K2PdS2O8 (space group P-1) | r2SCAN (remark: without LO-TO splitting) | maximum zone-center phonon frequency (no LO-TO splitting): 1246 cm⁻¹
WCs3Cl7 (space group P4/mbm) | r2SCAN+U+rVV10 (remark: has imaginary modes; without LO-TO splitting) | maximum zone-center phonon frequency (no LO-TO splitting): 352 cm⁻¹
PtRb2Se2 (space group Immm) | r2SCAN+rVV10 (remark: without LO-TO splitting) | maximum zone-center phonon frequency (no LO-TO splitting): 216 cm⁻¹
Ca3MgTe4 (space group Cmmm) | r2SCAN+rVV10 (remark: without LO-TO splitting) | maximum zone-center phonon frequency (no LO-TO splitting): 238 cm⁻¹
ZrCuSi (space group Pnma) | r2SCAN (remark: without LO-TO splitting) | maximum zone-center phonon frequency (no LO-TO splitting): 378 cm⁻¹
LiH2PO2 (space group C2/m) | r2SCAN+rVV10 (remark: has imaginary modes; without LO-TO splitting) | maximum zone-center phonon frequency (no LO-TO splitting): 2407 cm⁻¹
ScMnGe (space group P-62m) | r2SCAN (remark: without LO-TO splitting) | maximum zone-center phonon frequency (no LO-TO splitting): 261 cm⁻¹
MgCr2O6 (space group Amm2) | r2SCAN+U (remark: without LO-TO splitting) | maximum zone-center phonon frequency (no LO-TO splitting): 1088 cm⁻¹
Co2K6O5 (space group P4_2/mnm) | r2SCAN+U (remark: without LO-TO splitting) | maximum zone-center phonon frequency (no LO-TO splitting): 657 cm⁻¹
Rh3GdC (space group Pm-3m) | r2SCAN (remark: without LO-TO splitting) | maximum zone-center phonon frequency (no LO-TO splitting): 305 cm⁻¹
PdBiAgF6 (space group P4_2nm) | r2SCAN (remark: has imaginary modes; without LO-TO splitting) | maximum zone-center phonon frequency (no LO-TO splitting): 464 cm⁻¹
K3As (space group P6_3/mmc) | r2SCAN+rVV10 (remark: without LO-TO splitting) | maximum zone-center phonon frequency (no LO-TO splitting): 147 cm⁻¹
InB4O7 (space group Pmn2_1) | r2SCAN (remark: without LO-TO splitting) | maximum zone-center phonon frequency (no LO-TO splitting): 1313 cm⁻¹
BaMgPF (space group P4/nmm) | r2SCAN (remark: without LO-TO splitting) | maximum zone-center phonon frequency (no LO-TO splitting): 375 cm⁻¹
VO2 (space group C2/c) | r2SCAN+U (remark: without LO-TO splitting) | maximum zone-center phonon frequency (no LO-TO splitting): 899 cm⁻¹; vs expt.: VO2 (low-temperature phase, P21/c): highest zone-centre phonon 710 cm⁻¹ (infrared-active, E perpendicular to a_m, infrared spectroscopy)
Hf2SrF10 (space group C2/c) | r2SCAN (remark: without LO-TO splitting) | maximum zone-center phonon frequency (no LO-TO splitting): 625 cm⁻¹
In2La2BaS7 (space group Pbam) | r2SCAN (remark: without LO-TO splitting) | maximum zone-center phonon frequency (no LO-TO splitting): 332 cm⁻¹
VNa5O5 (space group Pbcm) | r2SCAN (remark: without LO-TO splitting) | maximum zone-center phonon frequency (no LO-TO splitting): 897 cm⁻¹
CaB3O4(OH)3 (space group P21/c) | r2SCAN (remark: without LO-TO splitting) | maximum zone-center phonon frequency (no LO-TO splitting): 3701 cm⁻¹
orthorhombic Mo2C | r2SCAN (remark: without LO-TO splitting) | maximum zone-center phonon frequency (no LO-TO splitting): 696 cm⁻¹
MoFeCa2O6 (space group C2/m) | r2SCAN+U (remark: has imaginary modes; without LO-TO splitting) | maximum zone-center phonon frequency (no LO-TO splitting): 757 cm⁻¹
InSbF6 (space group C2/m) | r2SCAN (remark: has imaginary modes; without LO-TO splitting) | maximum zone-center phonon frequency (no LO-TO splitting): 553 cm⁻¹
CoMg3Cl8 (space group R-3m) | r2SCAN+U+rVV10 (remark: without LO-TO splitting) | maximum zone-center phonon frequency (no LO-TO splitting): 366 cm⁻¹
Al4BaO7 (space group C2/c) | r2SCAN (remark: without LO-TO splitting) | maximum zone-center phonon frequency (no LO-TO splitting): 979 cm⁻¹
Y3AsS6 (space group Cmc2_1) | r2SCAN (remark: has imaginary modes; without LO-TO splitting) | maximum zone-center phonon frequency (no LO-TO splitting): 363 cm⁻¹
ZrAg3Y3Se8 (space group R-3m) | r2SCAN+rVV10 (remark: has imaginary modes; without LO-TO splitting) | maximum zone-center phonon frequency (no LO-TO splitting): 217 cm⁻¹
Zn3Cs4F10 (space group Cmce) | r2SCAN (remark: without LO-TO splitting) | maximum zone-center phonon frequency (no LO-TO splitting): 477 cm⁻¹
Pb3FeF9·H2O (space group P-1) | r2SCAN+U (remark: without LO-TO splitting) | maximum zone-center phonon frequency (no LO-TO splitting): 3605 cm⁻¹
Ba2YTaS6 (space group Fm-3m) | r2SCAN+rVV10 (remark: has imaginary modes; without LO-TO splitting) | maximum zone-center phonon frequency (no LO-TO splitting): 472 cm⁻¹
ZnK4P2 (space group R-3m) | r2SCAN+rVV10 (remark: without LO-TO splitting) | maximum zone-center phonon frequency (no LO-TO splitting): 423 cm⁻¹; vs expt.: highest zone-centre phonon 415 cm⁻¹ (powder, far-infrared absorption)
Ba3P4O13 (space group P-1) | r2SCAN (remark: without LO-TO splitting) | maximum zone-center phonon frequency (no LO-TO splitting): 1232 cm⁻¹
Cu5Si (space group Cmmm) | r2SCAN (remark: without LO-TO splitting) | maximum zone-center phonon frequency (no LO-TO splitting): 282 cm⁻¹